Simulation summary

compound  space group  system  observed  method  V/N [Å^3/atom]
wurtzite cadmium sulfide  P6_3mc  uniaxially strained by +2% along [0001]  unstrained CdS (P63mc): volume 25.12 Å³/atom (diffraction)  Stillinger-Weber (force field)  25.1
Nb3Au2  I4/mmm  -1.5% uniaxial strain along [100]  unstrained Nb3Au2 (I4/mmm): volume 17.34 Å³/atom (diffraction)  OFR2  17.3
InNaSiF6  P312  -  -  PET-MAD-S 1.6 (machine-learned potential)  16.2
Rb2LiInF6  Fm-3m  -  -  PBEsol  14.7
BaSi2  P6/mmm  -  volume 26.87 Å³/atom (diffraction)  BEEF-vdW  25.1
NiCoSi2  P4mm  -  -  PBEsol  11.1
AlGaO3  R-3  -  -  r2SCAN  9.1
SrOBr  C2/m  -  -  rVV10  24.7
ordered ZnTe0.5Se0.5  Cm  (001) in-plane biaxial strain of +0.8%  -  PBEsol  30.0
AsOF  P-1  under an applied pressure of 2 GPa  -  HSE06+D3  14.4
SrBi2O6  P-31m  -  volume 15.77 Å³/atom (diffraction)  SG4  16.1
TiSrBr6  R-3m  -  -  PET-MAD-S 1.6 (machine-learned potential)  39.5
BaPdTe  F-43m  -  -  r2SCAN0  30.2
Ni2PtCo2  C2/m  -  -  HSE06  12.7
HfNbN  Pmn21  -  -  PBEsol  14.0
Al2CdTe4  P-42m  -  -  PBEsol  31.7
ordered Mg0.5Hg0.25Zn0.25Te  Pmm2  (100) in-plane biaxial strain of +1.6%  -  LDA  32.3
BiCsSeTe  R3m  -  -  PET-MAD-S 1.6 (machine-learned potential)  37.8
potassium hexafluorotantalate (KTaF6)  Fm-3m  -  -  LDA  21.5
Ta4CoSi  I422  -  -  r2SCAN+rVV10  15.6
lithium oxide (Li2O)  P4_2/mnm  uniaxially strained by -1.5% along [100]  unstrained Li2O (Fm-3m): volume 8.23 Å³/atom (diffraction)  rigid-ion Morse (force field)  10.0
Sr2SiGeO6  P21  -  -  r2SCAN+rVV10  14.4
NiCo2Si3P6  C2  -  -  r2SCAN  16.5
Al3CuP2Se2  P-4m2  (001) in-plane biaxial strain of +1%  -  PBEsol  21.0
silica (SiO2)  C2  uniaxially strained by +0.75% along [100]  unstrained SiO2 (P3221): volume 12.56 Å³/atom (298 K, diffraction)  CHGNet 0.3.0 (machine-learned potential)  17.5
SnPb  R-3m  uniaxially strained by -3% along [1-100]  -  PET-OMat-S (machine-learned potential)  39.7
SnBeLi2S4  I-4  -  -  PBEsol  19.4
ordered K1.5Rb0.5AuP  Pm  -  -  LDA  26.6
ordered Rb0.5K0.5Se0.5S0.5  P3m1  -  -  r2SCAN  34.9
CoAsO4  C2/m  -2.4% biaxial strain in the (100) plane  -  r2SCAN+rVV10  9.9
ZrIrCu  Cmcm  at 5 GPa  -  HSE06  15.9
ordered Nb2.5Ta0.5Sn  P-4m2  -  -  r2SCAN+SOC  18.6